Calculated properties

orthorhombic cadmium diphosphide / PBE+D3 (remark: doubtful: the k-points may have missed a band edge, or a crossing of bands) / calculated maximum gap around the Fermi energy: 1.603 eV / calculated energy gap between occupied and unoccupied states: 1.603 eV [measured: CdP2 (P43212): band gap 2.06 eV (single crystal, 300 K)]
(10$\bar{1}$0)-oriented 6H-zinc(II) sulfide surface, thickness t = 4.4 Å / HSE06@PBE / E$_{vac}$ − E$_{VBM}$: 5.66 eV [measured: ZnS (phase not stated): ionisation energy 7.5 eV]
Mn$_2$ZnAl (space group P4/mmm, No. 123) / PET-OMat-S (machine-learned potential) (remark: without LO-TO splitting) / highest optical phonon frequency at Γ: 311 cm-1
(0001)-oriented Mo$_3$TlTe$_3$ surface (space group P6$_3$/m, No. 176), thickness t = 9.2 Å / HSEsol / calculated min. direct gap: 0.476 eV
W$_2$MoS$_3$Se$_3$ (space group Cm, No. 8), nanosheet, 1 layer thick / HSE06@PBE (remark: doubtful) / EA: 3.45 eV
Fe2PtNi9 (space group P-3m1), (0001) surface, 6.2 Å film / PET-OMat-S (machine-learned potential) / surface formation energy: 2.21 J/m²
YHg (space group Pm-3m), neutral O interstitial, 32-atom cell / LDA / average DOS within approximately ±0.4 eV of the Fermi level: 0.844 states/eV per atom
InSn$_3$ (space group I4/mmm, No. 139) / r2SCAN / average DOS within approximately ±0.4 eV of the Fermi level: 0.449 states/eV per atom / maximum zone-centre vibrational frequency of the computational cell: 105.3 cm-1